DFT results

[HSE06@PBE] KLiNb2O6 (space group No. 146), (0001) in-plane biaxial strain of -3%: calculated minimum direct band gap = 6.023 eV
[GGA-PBE] Sc2TaNbO8 (space group P2), -2.25% uniaxial strain along [001], other dimensions held: calculated minimum direct band gap = 3.846 eV
[GGA-PBEsol] K2CrO4 (space group No. 63), fixed Ag2CrO4 cell: calculated minimum direct band gap = 2.962 eV
[HSEsol] MgZnO2 (space group No. 166), ε_[0001] = -1%, uniaxial: calculated minimum direct band gap = 4.069 eV; vs lab value: MgZnO2 (alloy, P63mc): band gap = 4.5 eV (film)
[HSE] SrTiO3 (space group No. 99): calculated minimum direct band gap = 3.803 eV; vs lab value: SrTiO3 (cubic perovskite, Pm-3m): smallest direct gap = 3.77 eV (single crystal, 300 K, spectroscopic ellipsometry)
[LAK] Mg3CdZn2O6 (space group No. 8), (001) in-plane biaxial strain of -1%: calculated minimum direct band gap = 1.987 eV
[r2SCAN0] CdZn3O4 (space group No. 160), fixed MgZn3O4 cell: calculated minimum direct band gap = 2.624 eV; vs lab value: CdZn3O4 (alloy, P63mc): band gap = 2.46 eV (film, near-band-edge luminescence)
[GW (G0W0@PBE)] wurtzite AlAs (space group P63mc): calculated minimum direct band gap = 2.567 eV; vs lab value: AlAs (F-43m): smallest direct gap = 3.0 eV (298 K)
[HSE06@PBE] InGaP2 (space group No. 156), ε_[0001] = -1%, uniaxial: calculated minimum direct band gap = 1.435 eV; vs lab value: unstrained InGaP2 (alloy, F-43m): band gap = 1.9 eV (295 K)
[GW (G0W0@PBEsol)] sphalerite ZnTe: calculated minimum direct band gap = 1.916 eV; vs lab value: band gap = 2.26 eV (298 K)
[HSE] Ge2Y2Te5 (space group No. 164): calculated minimum direct band gap = 1.291 eV
[HSE] CrO3 (space group No. 40), (001) in-plane biaxial strain of -1.2%: calculated minimum direct band gap = 3.402 eV; vs lab value: unstrained CrO3 (Ama2): optical gap = 2.0 eV (crystalline)
[HSE] Sb2SeTe2, sheet, biaxially strained in plane by +1.2%: calculated minimum direct band gap = 1.208 eV
[HSEsol] BaSrHfTiO6 (space group No. 216): calculated minimum direct band gap = 3.948 eV
[WC] rock-salt CaO (space group Fm-3m): calculated minimum direct band gap = 3.894 eV; vs lab value: smallest direct gap = 6.88 eV (NaCl structure, 2 K, at X)
[B3LYP] t-HfO2, ε_[100] = -0.8%, uniaxial: calculated minimum direct band gap = 6.690 eV; vs lab value: unstrained HfO2 (monoclinic, P21/c): smallest direct gap = 5.61 eV (powder, 300 K, diffuse reflectance)
[GGA-PBE] SnSi5C6 (space group No. 8), (001) in-plane biaxial strain of -3%: calculated minimum direct band gap = 1.511 eV
[HSE] ScInN2 (space group R-3m), -1% biaxial strain in the (0001) plane: calculated minimum direct band gap = 2.645 eV
[HSE06@PBE] K2BrI (space group No. 123), under +6.75% shear between [100] and [001]: calculated minimum direct band gap = 4.255 eV
[HSE06@PBE] LaYAl2O6 (space group No. 121), ε_[100] = -0.8%, uniaxial: calculated minimum direct band gap = 5.412 eV
[GGA-PBEsol] InGaZnO4 (space group No. 160), ε_[11-20] = +1%, uniaxial: calculated minimum direct band gap = 1.008 eV; vs lab value: unstrained InGaZnO4 (R-3m): band gap = 3.5 eV (single crystal)
[HSE] GeSi2 (space group No. 119), (001) in-plane biaxial strain of -1%: calculated minimum direct band gap = 1.254 eV
[HSE] InB2N3 (space group No. 12): calculated minimum direct band gap = 1.314 eV
[LDA] LiGaO2 (space group P4/mmm), +1.6% uniaxial strain along [001], other dimensions held: calculated minimum direct band gap = 1.292 eV; vs lab value: unstrained LiGaO2 (orthorhombic, Pna21): band gap = 5.6 eV
[GGA-PBE] RbLuSe2 (space group No. 166), uniaxial ε_[0001] = +3%, ε⊥ = 0: calculated minimum direct band gap = 2.278 eV
[PBE0@PBE] Mg2SiGeO6 (space group R3), +1.5% biaxial strain in the (0001) plane, other dimensions held: calculated minimum direct band gap = 7.226 eV
[r2SCAN+D3(BJ)] AlBNP (space group P-6m2), at 4 GPa: calculated minimum direct band gap = 0.873 eV
[PBE+D3(BJ)] AgH4AsO4 (space group No. 10): calculated minimum direct band gap = 1.371 eV
[GGA-PBEsol] SrSnNCl (space group No. 160): calculated minimum direct band gap = 1.596 eV
[r²SCAN] Ga2BAs3 (space group No. 156), (0001) in-plane biaxial strain of -1%: calculated minimum direct band gap = 0.389 eV
[GW (G0W0@LDA)] rock-salt LiCl, at 3 GPa: calculated minimum direct band gap = 9.502 eV; vs lab value: LiCl (Fm-3m) at ambient pressure: band gap = 9.4 eV
[PBEsol0] rutile ZnF2 (space group P42/mnm), +1.5% shear strain between [001] and [100]: calculated minimum direct band gap = 6.697 eV; vs lab value: unstrained ZnF2 (P42/mnm): band gap = 7.0 eV